Calculated properties

Calculations on FeS (P-6m2) (on the lattice of TiS) with DFT (PBEsol) yield an elastic constant C12 of 32.89 GPa, an elastic constant C13 of 20.18 GPa, an elastic constant C33 of 157.1 GPa, an elastic constant C44 of 25.56 GPa, a largest spin moment on one atom of 2.685 μB and a Poisson's ratio (Hill average) of 0.236. As measured, unstrained FeS (hexagonal) has an ordered moment of 4 μB (for Fe, neutron diffraction).
Calculations on ZnNi2Pd (P4/mmm) (on the lattice of PdNi2Al) with DFT (PBEsol) yield an elastic constant C12 of 176.4 GPa, an elastic constant C13 of 163.7 GPa, an elastic constant C33 of 239.4 GPa, an elastic constant C44 of 102.8 GPa, a largest spin moment on one atom of 0.487 μB and a Poisson's ratio (Hill average) of 0.345.
With DFT (PBEsol), we obtain for CsTmO2 (R-3m) an elastic constant C12 of 62.76 GPa, an elastic constant C13 of 36.01 GPa, an elastic constant C33 of 161.9 GPa, an elastic constant C44 of 25.99 GPa, a largest spin moment on one atom of 1.795 μB and a Poisson's ratio (Hill average) of 0.290.
Calculations on AlNiRh (P3m1) with DFT (PBEsol) yield an elastic constant C12 of 123.7 GPa, an elastic constant C13 of 102.3 GPa, an elastic constant C33 of 355.1 GPa, an elastic constant C44 of 84.77 GPa, a Poisson's ratio (Hill average) of 0.283 and a longitudinal speed of sound in a polycrystal of 6.107 km/s.
With DFT (r2SCAN), we obtain for GaCoRuNb (F-43m) (on the lattice of NbRuCoAl) an elastic constant C12 of 187.9 GPa, an elastic constant C44 of 112.8 GPa, a largest spin moment on one atom of 1.189 μB, a Poisson's ratio (Hill average) of 0.340, a longitudinal speed of sound in a polycrystal of 5.795 km/s and a transverse speed of sound in a polycrystal of 2.852 km/s.
Calculations on VC (vanadium carbide) (P-6m2) with DFT (r2SCAN) yield an elastic constant C12 of 156.7 GPa, an elastic constant C13 of 148.0 GPa, an elastic constant C33 of 725.5 GPa, an elastic constant C44 of 121.7 GPa, a largest spin moment on one atom of 0.789 μB and a Poisson's ratio (Hill average) of 0.265. Measurements on VC (cubic, Fm-3m) find a Poisson's ratio of 0.22.
With DFT (PBEsol), we obtain for GaMn2Mo (Fm-3m) an elastic constant C12 of 198.8 GPa, an elastic constant C44 of 129.3 GPa, a largest spin moment on one atom of 0.617 μB and a Poisson's ratio (Hill average) of 0.317.
Calculations on AuNi2 (P-3m1) (on the lattice of Rh2Au) with DFT (PBEsol) yield an elastic constant C12 of 94.28 GPa, an elastic constant C13 of 46.29 GPa, an elastic constant C33 of 96.51 GPa, an elastic constant C44 of 22.20 GPa, a largest spin moment on one atom of 0.706 μB and a Poisson's ratio (Hill average) of 0.331.
With DFT (PBEsol), we obtain for AgPd2Cr (P4/mmm) an elastic constant C12 of 112.0 GPa, an elastic constant C13 of 138.0 GPa, an elastic constant C33 of 217.8 GPa, an elastic constant C44 of 103.3 GPa, a largest spin moment on one atom of 3.189 μB and an orbital moment of the most magnetic element of 0.007 μB.
With DFT (PBEsol), we obtain for WCaSe4 (I4_1/a) an elastic constant C12 of 35.53 GPa, an elastic constant C13 of 33.31 GPa, an elastic constant C33 of 42.55 GPa, an elastic constant C44 of 4.11 GPa, a Poisson's ratio (Hill average) of 0.410 and a longitudinal speed of sound in a polycrystal of 3.037 km/s.
With DFT (PBEsol), we obtain for Pd2RhFe (P4/mmm) an elastic constant C12 of 184.2 GPa, an elastic constant C13 of 173.7 GPa, an elastic constant C33 of 305.1 GPa, an elastic constant C44 of 126.1 GPa, a largest spin moment on one atom of 3.151 μB and a Poisson's ratio (Hill average) of 0.309.
With DFT (PBEsol), we obtain for ZnFeMnV (F-43m) (remark: doubtful) an elastic constant C12 of 173.9 GPa, an elastic constant C44 of 123.7 GPa, a largest spin moment on one atom of 1.713 μB, a Poisson's ratio (Hill average) of 0.325, a longitudinal speed of sound in a polycrystal of 6.145 km/s and a transverse speed of sound in a polycrystal of 3.127 km/s.
Calculations on PtMn3N (P-4m2) with DFT (PBEsol) yield an elastic constant C12 of 80.92 GPa, an elastic constant C13 of 105.4 GPa, an elastic constant C33 of 335.3 GPa, an elastic constant C44 of 95.27 GPa, a Poisson's ratio (Hill average) of 0.256 and a longitudinal speed of sound in a polycrystal of 5.380 km/s.
Calculations on MnB2 (P6/mmm) (on the lattice of NbB2) with DFT (PBEsol) yield an elastic constant C12 of 100.4 GPa, an elastic constant C13 of -37.64 GPa, an elastic constant C33 of 30.89 GPa, an elastic constant C44 of 30.33 GPa, a largest spin moment on one atom of 2.832 μB and a Poisson's ratio (Hill average) of 0.071. In the lab, unstrained MnB2 (P6/mmm) shows an ordered moment of 2.6 μB (powder, for Mn, neutron diffraction).
With DFT (PBEsol), we obtain for GaRu2Fe (Fm-3m) (at 6 GPa) an elastic constant C12 of 220.4 GPa, an elastic constant C44 of 161.4 GPa, a largest spin moment on one atom of 2.579 μB, a Poisson's ratio (Hill average) of 0.307, a longitudinal speed of sound in a polycrystal of 6.333 km/s and a transverse speed of sound in a polycrystal of 3.339 km/s.
Calculations on FeGa (Pm-3m) with rev-vdW-DF2 yield an elastic constant C12 of 156.1 GPa, an elastic constant C44 of 125.8 GPa, a largest spin moment on one atom of 0.694 μB, a Poisson's ratio (Hill average) of 0.304, a longitudinal speed of sound in a polycrystal of 5.837 km/s and a transverse speed of sound in a polycrystal of 3.098 km/s.